First-principles data

Cu2Sb in C2/m by r²SCAN+rVV10 => plasma frequency 6.06 eV, rms Fermi velocity 8.75 ×10⁵ m/s, resistivity times mean free path 12.4 ×10⁻¹⁶ Ω m², lowest plasma frequency 5.23 eV, highest plasma frequency 6.48 eV, resistivity times mean free path along best axis 11.1 ×10⁻¹⁶ Ω m²
Ca2Pt3Si5 in Ibam, orthorhombic by r2SCAN => states at the Fermi level per eV per atom of its element (Ca 3d) 0.22, states at the Fermi level per eV per atom of its element (Pt 5d) 0.17, states at the Fermi level per eV per atom of its element (Si 3p) 0.25
Li2TeCl6 in P-31m by r²SCAN+rVV10 => bulk modulus 17 GPa
SrZrP2 in R3m by HSE06 => theoretical band gap 0.00 eV
KSc(SeO3)2 in Pnma, orthorhombic by r2SCAN => electrons per atom (filled shells, O 2p) 4.9, band centre from the valence band top (filled shells, O 2p) -2.62 eV
MoO3 in P63, hexagonal by r2SCAN => gap slope with pressure 10.2 meV/GPa, theoretical gap slope with log volume -0.80 eV, theoretical least direct gap slope with log volume 0.15 eV, hydrostatic bulk modulus 78.0 GPa
Rb2KCuF6 in I4/m, tetragonal by r2SCAN => mean Bader basin volume (Rb) 26.0 Å³, mean Bader basin volume (K) 17.2 Å³, mean Bader basin volume (Cu) 6.9 Å³, mean Bader basin volume (F) 15.3 Å³
Co3Al3Si in R-3m, rhombohedral by r2SCAN => volume 12.4 Å³ per atom
KPb2BiCl8 in P2/m, monoclinic by r²SCAN+rVV10 => nearest neighbours (Bi–Cl) 2.71 Å, nearest neighbours (Pb–Cl) 2.80 Å, nearest neighbours (K–Cl) 3.02 Å
PbAlF5 in I4/m, tetragonal by HSE06 => theoretical band gap 6.82 eV
Li5PS4Cl2 in Amm2, orthorhombic by r2SCAN => distance to the next valence band 0.27 eV
KMnSnI5 in C2/c, monoclinic by r²SCAN+U+rVV10 => largest spin moment within a sphere 4.51 μB
Sr5O(PO4)3 in P63/m, hexagonal by r2SCAN => electrons per atom (filled shells, P 3p) 1.0, band centre from the valence band top (filled shells, P 3p) -4.47 eV, electrons per atom (filled shells, O 2p) 5.1, band centre from the valence band top (filled shells, O 2p) -2.06 eV
Sr3Pt7Al2 in R-3m, rhombohedral by r2SCAN => nearest neighbours (Pt–Al) 2.50 Å, nearest neighbours (Pt–Pt) 2.80 Å, nearest neighbours (Sr–Al) 3.25 Å, nearest neighbours (Sr–Pt) 3.26 Å
LaCuNb2O7Br in P4/mmm by r²SCAN shifted to the HSE06 gap => refractive index at long wavelengths 2.32, electronic permittivity 5.41, refractive index at 589 nm 2.67, birefringence at long wavelengths 0.113, birefringence at 589 nm 0.398, onset of direct absorption at 1 per μm 1.88 eV
FePt3 in I4/mmm, tetragonal by r²SCAN + SOC => magnetic anisotropy constant -5.01 MJ/m³, magnetic anisotropy energy -1.8 meV per magnetic atom, spin magnetisation 0.85 T; vs experiment: Fe0.25Pt0.75 (alloy, Fm-3m): saturation moment per atom 0.94 μB (4.2 K, magnetization); FePt3 (chemically disordered, Fm-3m): magnetic anisotropy constant 0.006 MJ/m³ (film, uniaxial Ku, disordered by ion irradiation)